Benchmark for Cu2CoB2O6 (P21/c)

Volume
- calculated, r2SCANh: 9.85 Å³/atom
- calculated, r2SCAN+U: 9.95 Å³/atom
- measured: 9.90 Å³/atom (diffraction)